First-principles data

When a (11-20)-oriented Al3SbAs2 surface (space group #156) (8.3 Å slab) is calculated with GGA-PBEsol, the ionization energy is 5.14 eV.

When a 2D sheet of GeBiInTe4 (space group #160) (1 monolayer) is calculated with rev-vdW-DF2, the energy of formation is -0.13 eV/atom.

We ran GGA-PBE on a (0 0 1)-oriented Hf2ZrCN2 surface (space group #139) (6.9 Å slab) and found that its surface energy is 1.30 J/m2.

When a (0 0 1)-oriented rutile vanadium(IV) oxide surface (space group #136) (4.3 Å slab) is calculated with rev-vdW-DF2 (remark: doubtful: it includes the strain energy of another functional's geometry), the surface energy is 1.72 J/m2.

When neutral interstitial Al (Al(i)) in Ga4Al2P5N (space group #5) (36 atoms per supercell, pure elements as reference) is calculated with PET-OMAD-S (machine-learned potential), the defect formation energy is 1.89 eV.

We ran PET-OMat-S (machine-learned potential) on a neutral vacant Pd site (VPd) in potassium chloropalladite (space group #123) ((001) biaxial strain ε = +0.75%, 28-atom cell, relative to the pure elements) and found that its defect formation energy is 3.21 eV.

We ran rev-vdW-DF2 on Cu3TaSeS3 (space group #160) (remark: doubtful: it includes the strain energy of another functional's geometry) and found that its energy of formation is -0.68 eV/atom.

When In2BAs3 (space group #156) is calculated with GGA-PBEsol, the density of states within about 0.2 eV of the Fermi level is 0.070 states/eV per atom.

When Cs2Pt3S4 (space group #69) is calculated with GGA-PBE, the volume is 29.2 Å³/atom. When it is measured, the volume is 26.22 Å³/atom (diffraction).

When a neutral Au vacancy in Au2Na (space group Fd-3m) (24-atom cell, Na-rich) is calculated with GGA-PBEsol, the defect formation energy is 0.64 eV.

We ran GGA-PBEsol on a (1 1 0)-oriented NbRu2Al surface (space group #123) (8.8 Å slab) and found that its density of states within about 0.2 eV of the Fermi level is 0.577 states/eV per atom.

When a neutral Ta vacancy in TaMoSe4 (space group P-6m2) (24-atom cell) is calculated with LDA, the density of states within about 0.4 eV of the Fermi level is 0.282 states/eV per atom.